Compound; Space group; Method; Formation energy from the elements [eV atom⁻¹]; experiment
orthorhombic Y₂Rh₅Sb₃; No. 36; r2SCAN; -0.74; -
monoclinic XeF₃; No. 14; r²SCAN+rVV10; -0.74; -
monoclinic Sb₅O₇I; No. 14; r²SCAN+rVV10; -1.35; -
tetragonal W₂NiIr₉; No. 123; r2SCAN; -0.24; -
orthorhombic Ag₃ZnAl₂; No. 74; r2SCAN; 0.00; -
monoclinic Sr₈PdGa₂; No. 12; r2SCAN; -0.25; -
monoclinic Sn₃Te₃Se; No. 11; r²SCAN+rVV10; -0.25; -
trigonal CaGeIrO₆; No. 163; r2SCAN; -1.72; -
monoclinic C₈H₁₂N₂O₆; No. 4; r²SCAN+rVV10; -0.53; -
tetragonal YRh₄ZnGa₂; No. 123; r2SCAN; -0.76; -
monoclinic EuSi(PO₄)₂; No. 12; r2SCAN; -2.78; -
tetragonal Pd₆CuSn₂; No. 136; r2SCAN; -0.44; -
trigonal Cs₂RbSb₂Br₉; No. 164; r²SCAN+rVV10; -1.32; -
orthorhombic Li₄AsF; No. 36; r2SCAN; -1.55; -
orthorhombic Nb₂PtN; No. 63; r2SCAN; -0.97; -
tetragonal Ni₃In; No. 139; r2SCAN; -0.02; Ni3In (P63/mmc): formation enthalpy -46.93 kJ/mol (298.15 K, experimental value quoted from Schmid)
monoclinic LiAg₂Bi₃Se₆; No. 12; r²SCAN+rVV10; -0.49; -
rhombohedral Ba₃Pd₇Ag₂; No. 166; r2SCAN; -0.53; -
orthorhombic C₃H₆Cl₄N₃O₂P₃; No. 36; r²SCAN+rVV10; -0.62; -
orthorhombic Sr₇Al₄Si₉; No. 42; r2SCAN; -0.44; -
monoclinic Cs₂Rb₂P₂O₇; No. 12; r2SCAN; -2.39; -
trigonal HgInSeCl; No. 156; r²SCAN+rVV10; -0.65; -
orthorhombic LiCuPa₂S₅; No. 36; r2SCAN; -1.58; -
tetragonal Ca₄Mg; No. 87; r2SCAN; -0.01; -